Calculated properties

formula; space group; system; functional; remark; V/N [Å³/atom]; observed
ordered Ge0.5Sn0.25Si0.25O2; Pmmm; -1% [001] uniaxial strain; DFT (r2SCAN); -; 9.6; -
ordered Sr0.5Ca0.5Co2C2; I422; -; DFT (PBEsol); -; 14.8; -
NiIrCu6; P4/mmm; -1% biaxial strain in the (001) plane; DFT (PBEsol); -; 11.6; -
intermetallic TiMn2Fe5; I4/mmm; -; DFT-LDA; doubtful; 10.4; -
Li6PS5Cl; F-43m; -; DFT (r2SCAN); -; 20.4; -
MgMnPt2N (magnesium manganese platinum nitride); P4/mmm; -; MACE-MPA-0 (machine-learned potential); not the ground state; 13.9; -
BaPbTeO6; P312; -; DFT (PBEsol); -; 16.5; -
MnNiSi; Cm; -; DFT (PBEsol); -; 10.9; -
Cs3TaSe4 (cesium tantalum selenide); I-42m; at 1.5 gigapascals; DFT (r2SCAN); -; 46.7; -
Ca3MgZn2N2Bi2; Pm; -; DFT (PBEsol); -; 20.8; -
CsTaBr6 (cesium tantalum bromide); C2/m; -; DFT (r2SCAN); -; 39.1; -
cubic perovskite PbHfO3; -; -; SevenNet-l3i5 (machine-learned potential); -; 14.4; PbHfO3 (Pbam): volume 14.10 Å³/atom (100 K, diffraction)
intermetallic LaPdPb2; Cmcm; -; DFT (r2SCAN); -; 27.5; -
L12 YPt3; -; -; DFT-LDA; -; 16.3; volume 16.93 Å³/atom (diffraction)
SrGaTaO5; C2/c; -; MACE-MPA-0 (machine-learned potential); -; 14.2; -
La2CoCuSi4 (lanthanum cobalt copper silicide); Amm2; -; MACE-MPA-0 (machine-learned potential); -; 18.4; -